Calculations on tetragonal zircon BiVO4 (I41/amd) (+1.6% uniaxial strain along [100], other dimensions held) with PBEsol (remark: without LO-TO splitting) yield a highest optical phonon frequency at Γ of 852 cm⁻¹. When unstrained BiVO4 (I41/amd) is measured, the highest zone-centre phonon is 858 cm⁻¹ (Raman).

With r2SCAN, we obtain for rhombohedral AsGa2In3Sb4 (R3m, rhombohedral) (under uniaxial strain of -2.25% in the [0001] direction, other dimensions fixed) (remark: without LO-TO splitting) a highest optical phonon frequency at Γ of 249 cm⁻¹.

Calculations on tetragonal Nb2Pt (I4/mcm, tetragonal) ((001) plane strained biaxially by -1.6%) with PBEsol (remark: without LO-TO splitting) yield a highest optical phonon frequency at Γ of 264 cm⁻¹.

With HSE06, we obtain for InAuSb2 (P-4m2) (remark: without LO-TO splitting) a highest optical phonon frequency at Γ of 193 cm⁻¹.

Calculations on rhombohedral MgSe6TeZn6 (R3m, rhombohedral) with PET-OMat-S+D3(BJ) (machine-learned potential) (remark: without LO-TO splitting) yield a highest optical phonon frequency at Γ of 343 cm⁻¹.

With r2SCAN, we obtain for tetragonal AlCu2InPt2Ti2 (P-4m2, tetragonal) (remark: without LO-TO splitting) a highest optical phonon frequency at Γ of 311 cm⁻¹.

With PBEsol, we obtain for rhombohedral Na4Sb2Zn (R-3m, rhombohedral) (remark: without LO-TO splitting) a highest optical phonon frequency at Γ of 285 cm⁻¹.

With HSE06, we obtain for cubic InPdRhY (F-43m, cubic) (remark: without LO-TO splitting) a highest optical phonon frequency at Γ of 179 cm⁻¹.